Computed values

| Compound | Symmetry | System | Method | Remark | Result | measured |
|---|---|---|---|---|---|---|
| Pr2Co2Al | No. 15 | - | GGA-PBE | - | average volume per atom 20.3 Å3/atom | volume 20.27 Å³/atom (diffraction) |
| Ti2SbP2 | No. 194 | - | rev-vdW-DF2 | doubtful | electronic DOS in a window of about ±0.2 eV centered on the Fermi energy 0.298 states/eV per atom | - |
| AgFe2F7 | No. 15 | - | PBE+U | - | heat of formation -2.39 eV atom⁻¹ | - |
| RuCoPtSi6 | P3m1 | - | revPBE | - | electronic DOS in a window of about ±0.4 eV centered on the Fermi energy 0.346 states/eV per atom | - |
| HfNbO4 | C2/m | - | r²SCAN | - | electronic DOS in a window of about ±0.4 eV centered on the Fermi energy 0.132 states/eV per atom | - |
| bismuth telluride | No. 166 | (0001)-plane biaxial strain: -1.2% | PBE+D3(BJ) | - | average volume per atom 33.3 Å3/atom | unstrained Bi2Te3 (R-3m): volume 33.95 Å³/atom (diffraction) |
| TaSbO5 | No. 1 | P1-type order, 67% pairs of dissimilar atoms | GGA-PBEsol | - | energy relative to the ordered Pm structure -15.11 meV per atom | - |
| titanium disulfide | - | 2D sheet, using the ZrS2 cell parameters | r²SCAN | without LO-TO splitting | highest phonon wavenumber at q = 0 (without LO–TO splitting) 323 cm-1 | - |
| PbSnSSe | No. 25 | under +4.5% shear between [010] and [100] | GGA-PBE | without LO-TO splitting | highest phonon wavenumber at q = 0 (without LO–TO splitting) 150 cm-1 | - |
| RuMo2Si6 | P-3m1 | on the lattice of RuCo2Si6 | r²SCAN | - | electronic DOS in a window of about ±0.2 eV centered on the Fermi energy 0.583 states/eV per atom | - |
| K2TaNbO6 | No. 6 | - | GGA-PBEsol | - | a 4.004 Å; b-axis lattice constant 3.976 Å; c-axis lattice parameter 7.999 Å; ρ 5.843 g cm⁻³; mean NN distance 2.100 Å; β (conventional cell) 90.07 degrees | - |
| rutile iridium oxide | - | under uniaxial strain of -3% in the [110] direction | optB88-vdW | - | average volume per atom 10.6 Å3/atom | unstrained IrO2 (P42/mnm): volume 10.68 Å³/atom (diffraction) |
| Pb3SnO4 | Imma | - | SevenNet-l3i5 (machine-learned potential) | doubtful: it includes the strain energy of another functional's geometry | energy relative to the ordered P4mm structure -14.46 meV per atom | - |
| cinnabar (HgS) | P3221 | -3% biaxial strain in the (0001) plane | PET-OMat-S+D3(BJ) (machine-learned potential) | - | average volume per atom 22.8 Å3/atom | unstrained HgS (P3221): volume 23.55 Å³/atom (diffraction) |
| GaAlN2 | No. 156 | - | GGA-PBEsol | - | a 3.147 Å; c-axis lattice parameter 5.098 Å; ρ 4.738 g cm⁻³; mean NN distance 1.909 Å | - |
| Si2GeSn | No. 115 | (001)-plane biaxial strain: -1% | GGA-PBEsol | - | strain along the (001) plane normal 0.820 % | - |
| MoWC2 | No. 156 | - | PET-MAD-S 1.6 (machine-learned potential) | - | heat of formation 0.41 eV atom⁻¹ | - |
| A15 Cr3Pt | No. 223 | input geometry: Pm-3n | AM05 | - | electronic DOS in a window of about ±0.2 eV centered on the Fermi energy 1.500 states/eV per atom | - |
| In5GaN6 | No. 25 | - | GGA-PBE | - | lowest Γ-point phonon frequency excluding acoustic modes (imaginary reported as negative) 64.96 cm-1 | - |
| hafnium titanate | No. 119 | - | GGA-PBEsol | without LO-TO splitting | highest phonon wavenumber at q = 0 (without LO–TO splitting) 684 cm-1 | - |
| zinc-blende SiGe | - | - | HSE | - | calculated minimum direct band gap 2.651 eV | - |
| fluorite-type PtIn2 | - | - | PET-OMat-S (machine-learned potential) | - | bulk modulus B 87 GPa | - |
| cubic indium nitride | - | - | rVV10 | - | energy relative to wurtzite 6.80 meV per atom | - |
| Ni2GeO4 | Fd-3m | -0.75% biaxial strain in the (001) plane | r²SCAN | - | calculated E_gap 2.14 eV | - |